Simulation summary

Q: What does rVV10 give for C30H15IN9 [P1, triclinic] (at p = 3 GPa)?
A: The lattice parameter along the a axis is 6.528 Å, the lattice constant b is 7.097 Å, the c is 13.47 Å, the crystal density is 1.858 g/cm³, the average nearest-neighbor distance ⟨dNN⟩ is 1.186 Å and the minimum first-shell coordination distance d_min of I is 2.095 Å.
Experiment gives C30H15IN9 (P1) a = 7.074, b = 7.817, c = 13.842 Å (single crystal, 293 K, single-crystal X-ray diffraction, on the paper's own axes).

Q: What does r2SCAN give for BaLa2Ir [R-3m] (-1% biaxial strain in the (0001) plane)?
A: The lattice parameter along the a axis is 4.249 Å, the c is 31.33 Å, the crystal density is 6.176 g/cm³, the average nearest-neighbor distance ⟨dNN⟩ is 3.216 Å, the minimum first-shell coordination distance d_min of Ir is 2.872 Å and the longest Ir bond length in the first coordination shell is 2.872 Å.

Q: What does PBEsol give for GdCoPbSi2 [Aem2, orthorhombic] (at p = 10 GPa)?
A: The lattice parameter along the a axis is 6.064 Å, the lattice constant b is 5.944 Å, the c is 9.453 Å, the crystal density is 9.349 g/cm³, the average nearest-neighbor distance ⟨dNN⟩ is 2.353 Å and the minimum first-shell coordination distance d_min of Gd is 2.843 Å.

Q: What does PBEsol give for Ni3Co3Ga2 [Pmmm, orthorhombic] (ε_biax = +1.2% in the (001) plane)?
A: The lattice parameter along the a axis is 3.502 Å, the lattice constant b is 3.655 Å, the c is 6.955 Å, the crystal density is 9.183 g/cm³, the average nearest-neighbor distance ⟨dNN⟩ is 2.457 Å and the minimum first-shell coordination distance d_min of Ga is 2.458 Å.